DFT results

LDA run on wurtzite InN (P63mc) finished: isotropic shear modulus μ (Hill approximation) = 52.85 GPa, E_VRH = 140.2 GPa, C11 = 213.3 GPa, C12 = 106.9 GPa, C13 = 88.72 GPa, C33 = 216.7 GPa; vs lab value: C12 104 GPa (wurtzite, 300 K); InN (P63mc): C11 225 GPa (film, grazing-incidence inelastic x-ray scattering), C13 108 GPa (film, grazing-incidence inelastic x-ray scattering), C33 265 GPa (film, grazing-incidence inelastic x-ray scattering)
r2SCAN run on barium metatitanate (Cmcm), at a pressure of 4 GPa finished: isotropic shear modulus μ (Hill approximation) = 93.89 GPa, E_VRH = 238.8 GPa, enthalpy with the Pm-3m phase taken as zero = 244.8 meV/atom; vs lab value: BaTiO3 (P4mm) at ambient pressure: shear modulus 38 GPa (ceramic, 298 K, about 99% dense, ultrasonic), Young's modulus 110 GPa (298 K, poled ceramic)
MACE-MPA-0 (machine-learned potential) run on Ga3InSb4 (R3m) finished: isotropic shear modulus μ (Hill approximation) = 22.83 GPa, E_VRH = 58.82 GPa, C11 = 82.51 GPa, C12 = 30.15 GPa, C13 = 25.20 GPa, C33 = 90.75 GPa
LDA run on ordered Mg0.5Zn0.5O (R-3m) finished: isotropic shear modulus μ (Hill approximation) = 105.8 GPa, E_VRH = 268.1 GPa, energy relative to the Pmn21 phase = -73.96 meV/atom
PW91 run on ordered MgS0.5Se0.5 (R3m) finished: isotropic shear modulus μ (Hill approximation) = 17.47 GPa, E_VRH = 46.92 GPa, C33 = 83.77 GPa, C44 = 15.06 GPa, transverse sound velocity v_t of the polycrystalline aggregate = 2.590 km s⁻¹
LDA run on alpha-SnS (Pnma) finished: isotropic shear modulus μ (Hill approximation) = 26.21 GPa, E_VRH = 65.16 GPa, Poisson's ratio from the Hill-averaged bulk and shear moduli = 0.243; vs lab value: shear modulus 14.5 GPa (ultrasonic pulse echo), Young's modulus 39.6 GPa (ultrasonic pulse echo), Poisson's ratio 0.251 (polycrystal, 97% dense, ultrasonic longitudinal and transverse speeds)
MACE-MPA-0 (machine-learned potential) run on Li2PbNAs (P4/mmm) finished: isotropic shear modulus μ (Hill approximation) = 27.15 GPa, E_VRH = 70.63 GPa, C11 = 111.4 GPa, C12 = 58.38 GPa, C13 = 26.24 GPa, C33 = 96.19 GPa
PET-OMat-S+D3(BJ) (machine-learned potential) run on Bi2TiWO8 (C2) finished: isotropic shear modulus μ (Hill approximation) = 57.94 GPa, E_VRH = 152.9 GPa, Poisson's ratio from the Hill-averaged bulk and shear moduli = 0.319, v_L (polycrystal) = 5.125 km s⁻¹, transverse sound velocity v_t of the polycrystalline aggregate = 2.640 km s⁻¹, Debye temperature Θ_D from the average sound velocity = 374.8 K
SevenNet-l3i5 (machine-learned potential) run on Ni4GeSi3 (R3) finished: isotropic shear modulus μ (Hill approximation) = 29.26 GPa, E_VRH = 82.84 GPa, C11 = 219.7 GPa, C12 = 139.6 GPa, C13 = 145.8 GPa, C33 = 178.7 GPa
LDA run on Pb3SnSeTe3 (P4/mmm) finished: isotropic shear modulus μ (Hill approximation) = 31.50 GPa, E_VRH = 78.46 GPa, C11 = 93.34 GPa, C12 = 56.14 GPa, C13 = 6.35 GPa, C33 = 138.1 GPa
PET-OMat-S (machine-learned potential) run on ordered Ga0.2Al0.8P (R3m) finished: isotropic shear modulus μ (Hill approximation) = 48.01 GPa, E_VRH = 120.2 GPa, C11 = 153.1 GPa, C12 = 49.61 GPa, C13 = 39.56 GPa, C33 = 162.9 GPa
PBEsol run on indium scandium oxide InScO3 (R-3) finished: isotropic shear modulus μ (Hill approximation) = 72.16 GPa, E_VRH = 190.5 GPa, C11 = 299.9 GPa, C12 = 156.3 GPa, C13 = 117.1 GPa
SevenNet-0 (machine-learned potential) run on In2GaAlS6 (P-6m2) finished: isotropic shear modulus μ (Hill approximation) = 19.60 GPa, E_VRH = 53.88 GPa, C11 = 92.54 GPa, C12 = 71.66 GPa, C13 = 52.13 GPa, C33 = 108.1 GPa
LDA run on Hg3SeTe2 (I-4m2), on the lattice of Cd3SeTe2 finished: isotropic shear modulus μ (Hill approximation) = 12.94 GPa, E_VRH = 36.30 GPa, C11 = 85.88 GPa, C33 = 70.10 GPa, C44 = 19.29 GPa, transverse sound velocity v_t of the polycrystalline aggregate = 1.248 km s⁻¹
MACE-MPA-0 (machine-learned potential) run on Li-Pb compound Li3Pb (Fm-3m) finished: isotropic shear modulus μ (Hill approximation) = 14.99 GPa, E_VRH = 36.69 GPa, C11 = 28.03 GPa, C12 = 19.17 GPa, C44 = 31.75 GPa, Poisson's ratio from the Hill-averaged bulk and shear moduli = 0.224
PET-OMat-S (machine-learned potential) run on ordered Ta0.5Nb0.5Mo (C2/m) finished: isotropic shear modulus μ (Hill approximation) = 59.49 GPa, E_VRH = 163.5 GPa, Poisson's ratio from the Hill-averaged bulk and shear moduli = 0.374, v_L (polycrystal) = 5.084 km s⁻¹, transverse sound velocity v_t of the polycrystalline aggregate = 2.282 km s⁻¹, Debye temperature Θ_D from the average sound velocity = 298.5 K
PET-OMat-S (machine-learned potential) run on Lu-Pd-Sn compound Lu2Pd2Sn (P4/mbm) finished: isotropic shear modulus μ (Hill approximation) = 36.77 GPa, E_VRH = 97.25 GPa, C11 = 132.8 GPa, C12 = 73.05 GPa, C13 = 70.60 GPa, C33 = 127.9 GPa
PET-OMAD-S (machine-learned potential) run on CdHgW2O8 (P2) finished: isotropic shear modulus μ (Hill approximation) = 27.33 GPa, E_VRH = 76.14 GPa, Poisson's ratio from the Hill-averaged bulk and shear moduli = 0.393, v_L (polycrystal) = 4.208 km s⁻¹, transverse sound velocity v_t of the polycrystalline aggregate = 1.766 km s⁻¹, Debye temperature Θ_D from the average sound velocity = 254.4 K
PET-OMat-S (machine-learned potential) run on potassium manganese arsenide KMnAs (P4/nmm) finished: isotropic shear modulus μ (Hill approximation) = 12.58 GPa, E_VRH = 24.04 GPa, Poisson's ratio from the Hill-averaged bulk and shear moduli = -0.045, v_L (polycrystal) = 2.486 km s⁻¹, transverse sound velocity v_t of the polycrystalline aggregate = 1.795 km s⁻¹, Debye temperature Θ_D from the average sound velocity = 200.4 K
PBEsol run on half-Heusler YAuSn finished: isotropic shear modulus μ (Hill approximation) = 44.65 GPa, E_VRH = 115.1 GPa, C11 = 144.4 GPa, C12 = 64.51 GPa, C44 = 48.09 GPa, Poisson's ratio from the Hill-averaged bulk and shear moduli = 0.289
GFN1-xTB (tight binding) run on zinc-blende SiGe (F-43m) finished: isotropic shear modulus μ (Hill approximation) = 39.16 GPa, E_VRH = 100.3 GPa, energy relative to the P-3m1 phase = -7.46 meV/atom, Poisson's ratio from the Hill-averaged bulk and shear moduli = 0.281, Vickers hardness (empirical model) = 5.914 GPa
MACE-MPA-0 (machine-learned potential) run on iridium platinum palladium silicide IrPt2PdSi4 (Pm) finished: isotropic shear modulus μ (Hill approximation) = 75.92 GPa, E_VRH = 200.7 GPa, Poisson's ratio from the Hill-averaged bulk and shear moduli = 0.321, v_L (polycrystal) = 5.094 km s⁻¹, transverse sound velocity v_t of the polycrystalline aggregate = 2.614 km s⁻¹, Debye temperature Θ_D from the average sound velocity = 353.7 K
PET-OMat-S (machine-learned potential) run on cubic rubidium tribromoplumbate finished: isotropic shear modulus μ (Hill approximation) = 7.50 GPa, E_VRH = 19.78 GPa, C11 = 43.15 GPa, C12 = 5.78 GPa, C44 = 3.62 GPa, Poisson's ratio from the Hill-averaged bulk and shear moduli = 0.319
MACE-MPA-0 (machine-learned potential) run on ordered In0.6Ga0.4Sb (R3m) finished: isotropic shear modulus μ (Hill approximation) = 19.99 GPa, E_VRH = 52.06 GPa, C11 = 75.88 GPa, C12 = 29.86 GPa, C13 = 24.88 GPa, C33 = 83.94 GPa
PET-OMat-S (machine-learned potential) run on ordered Cs0.5Na0.5Cl (Cmcm) finished: isotropic shear modulus μ (Hill approximation) = 6.28 GPa, E_VRH = 16.57 GPa, Poisson's ratio from the Hill-averaged bulk and shear moduli = 0.318, v_L (polycrystal) = 2.848 km s⁻¹, transverse sound velocity v_t of the polycrystalline aggregate = 1.470 km s⁻¹, Debye temperature Θ_D from the average sound velocity = 153.8 K
MACE-MPA-0 (machine-learned potential) run on Mn3HgSeSTe2 (P3m1) finished: isotropic shear modulus μ (Hill approximation) = 13.26 GPa, E_VRH = 35.65 GPa, C11 = 58.76 GPa, C12 = 31.82 GPa, C13 = 25.07 GPa, C33 = 60.77 GPa
PET-MAD-S 1.6+D3(BJ) (machine-learned potential) run on HfNF (F-43m) finished: isotropic shear modulus μ (Hill approximation) = 79.26 GPa, E_VRH = 213.6 GPa, C11 = 478.2 GPa, C12 = 110.4 GPa, C44 = 41.48 GPa, Poisson's ratio from the Hill-averaged bulk and shear moduli = 0.347
MACE-MPA-0 (machine-learned potential) run on vanadium tantalum nitride VTaN2 (P-3m1) finished: isotropic shear modulus μ (Hill approximation) = 116.5 GPa, E_VRH = 306.1 GPa, C11 = 448.8 GPa, C12 = 198.7 GPa, C13 = 171.8 GPa, C33 = 476.2 GPa
SevenNet-l3i5+D3(BJ) (machine-learned potential) run on ordered In0.5Ga0.5Sb (P3m1) finished: isotropic shear modulus μ (Hill approximation) = 13.54 GPa, E_VRH = 36.48 GPa, C11 = 59.11 GPa, C12 = 31.47 GPa, C13 = 28.01 GPa, C33 = 64.86 GPa
r2SCAN run on cristobalite-type aluminium orthophosphate (I-4) finished: isotropic shear modulus μ (Hill approximation) = 22.91 GPa, E_VRH = 50.56 GPa, C11 = 68.82 GPa, C12 = -28.43 GPa, C13 = 14.61 GPa; vs lab value: AlPO4 (berlinite, P3121): shear modulus 33 GPa (298 K, isotropic average, constant electric field)
PET-OMat-S (machine-learned potential) run on ordered W0.5Mo0.5Co3 (P4/mmm) finished: isotropic shear modulus μ (Hill approximation) = 123.8 GPa, E_VRH = 318.4 GPa, C11 = 360.5 GPa, C12 = 191.5 GPa, C13 = 190.4 GPa, C33 = 359.5 GPa
SevenNet-l3i5 (machine-learned potential) run on willemite-II trisilicon tetranitride finished: isotropic shear modulus μ (Hill approximation) = 150.8 GPa, E_VRH = 376.9 GPa, C11 = 374.5 GPa, C12 = 189.6 GPa, C44 = 209.3 GPa; vs lab value: Si3N4 (P63/m): Young's modulus 310 GPa (ceramic, hot-pressed, Si3N4 > 95%); Si3N4 (β, P63/m): shear modulus 123 GPa